Calculated properties

Crystal	Space group	System	Theory	Remark	Result	measured
hexagonal Pb3CuZr5	P63/mcm, hexagonal	Au incorporated on the Cu sublattice (Au(Cu)), on 1 of 4 sublattice sites	r2SCAN	-	energy of substitution -0.6 eV	-
epsilon-FeSi-type NiSi	-	-	PBE	doubtful: it includes the strain energy of another functional's geometry	E_form -0.4 eV/atom	NiSi (Pnma): formation enthalpy = -86.3 kJ/mol
KF	-	(001) film, about 14 Å thick	HSE06@PBE	-	IP 7.8 eV	-
trigonal MgGeN2 (11-20)	P3m1, trigonal	11.2 Å thick layer	PBE	-	CBM depth below vacuum 4.0 eV	-
hexagonal InS	P63/mmc, hexagonal	2D sheet, number of layers: 2	HSE06@PBE	-	CBM depth below vacuum 4.5 eV	-
cubic Cd13K	Fm-3c, cubic	-	PBEsol	-	a-axis lattice constant 13.65 Å	a = 13.78 Å (NaZn13 type (D2_3))
C54-TiSi2 (001)	-	8.6 Å thick layer	PBE	-	mean NN distance 2.506 Å; vertical distance between the film's topmost and bottommost nuclei 6.424 Å; minimum interatomic distance 2.477 Å	-
trigonal Te (0001)	-	6.0 Å thick layer	WC	doubtful: it includes the strain energy of another functional's geometry	surface energy per unit area 0.2 J/m²	-
rhombohedral GaAlIn2O6	R3, rhombohedral	-	PBE	-	Hill-averaged shear modulus GH 76.18 GPa; Hill Young's modulus EH 200.0 GPa; frequency of the highest optical mode at Γ in the computed cell 625.3 cm-1; E_mix (ref. InGaO3 and InAlO3, both R32) -1.134 meV atom⁻¹; Hill-averaged Poisson ratio 0.313; polycrystalline longitudinal elastic wave velocity vl 6.696 km s⁻¹	-
trigonal Ge3Si (11-20)	P3m1, trigonal	H-terminated 6.0 Å slab	revPBE	-	CBM depth below vacuum 2.9 eV	-
trigonal Ni2Pd (10-10)	P-3m1, trigonal	6.9 Å thick layer	PBE	doubtful	surface energy per unit area 1.8 J/m²	-
hexagonal Na6SiTe	P-6m2, hexagonal	-	LDA	doubtful: it includes the strain energy of another functional's geometry	E_form -0.3 eV/atom	-
cubic Pt3Cd (111)	Pm-3m, cubic	9.2 Å thick layer	PBEsol	-	theoretical band-gap energy 0.0 eV	-
rhombohedral NbBiCs4Br12	R-3m, rhombohedral	-	PBE	-	a-axis lattice constant 8.102 Å; lattice parameter c 39.57 Å; D_calc 3.969 g/cm³; mean NN distance 2.935 Å; average distance from Br to the nearest atom 2.719 Å	-
wurtzite MgO	P63mc	Ga substituting for Mg, 1 in 18	PBEsol	-	a-axis lattice constant 3.297 Å; lattice parameter c 5.088 Å; avg. dopant–NN distance (4 neighbors) 1.913 Å; lattice volume change on a per-atom basis 1.190 %	-
orthorhombic MoTi3N2 (010)	Imm2, orthorhombic	8.3 Å thick layer	PBEsol	-	N(E) within ~0.2 eV of EF 0.846 states/eV per atom	-
Ge2SbAlS5	P3m1	sheet, 1 layer	HSE06@PBE	-	theoretical direct band gap 1.124 eV	-
Ag	Fm-3m	Pt substituting for Ag, 1 in 27	PBE	doubtful	N(E) within ~0.4 eV of EF 0.238 states/eV per atom	-
orthorhombic Pd2GeSi (010)	Pmc21, orthorhombic	18.8 Å thick layer	LDA	-	N(E) within ~0.2 eV of EF 0.386 states/eV per atom	-
orthorhombic InBAsP	I212121, orthorhombic	-	PBE	-	D_calc 4.954 g/cm³; mean NN distance 2.217 Å; a-axis lattice constant 5.204 Å; unit-cell parameter b 5.226 Å; lattice parameter c 11.42 Å; average distance from As to its 2 nearest neighbors 2.224 Å	-
monoclinic SnMnSb2O8	C2/m, monoclinic	-	PBE	-	net magnetization 0.4 Bohr magnetons per atom	-
β-GaN (110)	-	8.0 Å thick layer	vdW-DF-cx	doubtful: it includes the strain energy of another functional's geometry	surface energy per unit area 2.1 J/m²	-
CrSiTe3	-	neutral antisite Si on the Cr sublattice (Si(Cr)) in a sheet, 30-atom simulation cell	PBE	-	workfunction 4.6 eV	-
rock-salt SrO	Fm-3m	(110) surface, 7.2 Å film	PBE	-	CBM depth below vacuum 1.3 eV	SrO (Fm-3m): electron affinity = 1 eV